| formula | symmetry | case | measured | theory | remark | result |
|---|---|---|---|---|---|---|
| Ba2SiO4 | Fddd | - | Ba2SiO4 (Pnma): volume 15.84 Å³/atom (diffraction) | PET-MAD-S 1.6 (machine-learned potential) | - | volume 17.5 Å³/atom |
| hexagonal LiSrP | P-6m2, no. 187 | biaxial ε∥ = -1.2%, (11-20) plane | - | hybrid DFT (HSE06) | without LO-TO splitting | top optical phonon 443 cm-1 |
| hexagonal Pd₃Cu | P6₃/mmc, no. 194 | - | - | EAM (force field) | - | lowest optical phonon at the zone centre (negative if imaginary) 75.35 cm⁻¹ |
| rhombohedral AuAlS₂ | R-3m, no. 166 | - | - | DFT-PBEsol | - | lowest optical phonon at the zone centre (negative if imaginary) 87.87 cm⁻¹; mean electronic relative permittivity 8.085; mean linear thermal expansion coefficient at 300 K 6.330 10⁻⁶/K; thermal expansion coefficient across the c axis at 300 K 7.713 10⁻⁶/K; thermal expansion coefficient along the c axis at 300 K 3.564 10⁻⁶/K; mean Grüneisen parameter at 300 K 0.750 |